HSE06 predicts that Zn(OH)2 (zinc(II) hydroxide) in Pmn21 has a calculated least direct gap of 4.17 eV.

HSE06 gives ordered Ba0.5Sr0.5MoO4 in C2/c a calculated least direct gap of 6.11 eV, a density of 3.72 g/cm³ and an energy above competing phases of 45 meV/atom. In the lab, Ba0.5Sr0.5MoO4 (alloy, I41/a) shows a band gap of 4.71 eV (nanostructure, UV-visible absorption).

HSE06 gives RbGeF3 in R3c a calculated least direct gap of 6.04 eV.

r2SCAN gives Tl3Mg2F7 in I4/mmm a calculated least direct gap of 4.04 eV.

HSE06 predicts that SiO2 (silicon dioxide) in I4/mcm has a calculated least direct gap of 7.39 eV. In the lab, SiO2 (P42/mnm) shows an optical gap of 8.75 eV (single crystal, 290 K, optical absorption threshold).

HSE06 gives AgAl2Cl7 in P2/c a calculated least direct gap of 5.41 eV.

HSE06 predicts that Sr2HgWO6 in I4/m has a calculated least direct gap of 3.29 eV.

HSE06 predicts that Cs4CuCl5 in Amm2 has a calculated least direct gap of 4.92 eV.

HSEsol predicts that Cs2PdBr5 in I4mm has a calculated least direct gap of 1.64 eV, a density of 4.32 g/cm³ and an energy above competing phases of 46 meV/atom.

r²SCAN+rVV10 predicts that PbO in Cmce has a calculated least direct gap of 2.68 eV. Measurements on PbO (P4/nmm) find a smallest direct gap of 2.84 eV (300 K, optical absorption).

HSE06 predicts that CaTiN2 in Pmmn has a calculated least direct gap of 1.80 eV.

PBE predicts that Se in Fd-3m has a calculated least direct gap of 0.82 eV. As measured, Se (P3221) has a smallest direct gap of 1.95 eV (at an unstated temperature).

HSE06 gives Cs2PbF6 in P-3m1 a calculated least direct gap of 5.80 eV.

r2SCAN gives Li4SiBr8 in P-42m a calculated least direct gap of 3.99 eV.

HSE06 predicts that W3Te2S4 in Cm has a calculated least direct gap of 1.52 eV.

r²SCANh predicts that wurtzite gallium(III) phosphide has a calculated least direct gap of 2.24 eV, a density of 4.14 g/cm³ and an energy above competing phases of 10 meV/atom. As measured, GaP (P63mc) has a band gap of 2.19 eV (nanostructure, film, 10 K, photoluminescence excitation). As measured, GaP (zincblende, F-43m) has a density of 4.13 g/cm³ (300 K).

HSE06 gives TlLa5Se8 in I-4 a calculated least direct gap of 2.27 eV.

HSE06 predicts that LuRhS3 in Pnma has a calculated least direct gap of 1.09 eV.

HSE06 predicts that NaTlW2O8 in I-4 has a calculated least direct gap of 2.49 eV.

HSE06 gives pyrite-type osmium diselenide a calculated least direct gap of 0.64 eV.

r²SCANh predicts that KY(CO3)2 (potassium yttrium carbonate) in P-6 has a calculated least direct gap of 5.53 eV, a density of 2.91 g/cm³ and an energy above competing phases of 49 meV/atom.

r²SCAN+U predicts that LiVCl3 in P6322 has a calculated least direct gap of 3.32 eV.

HSE06 predicts that CsI2Br (cesium diiodobromide) in Pmn21 has a calculated least direct gap of 3.18 eV, a density of 3.39 g/cm³ and an energy above competing phases of 11 meV/atom.

HSE06 gives RbAu3Se2 in P-3m1 a calculated least direct gap of 2.55 eV.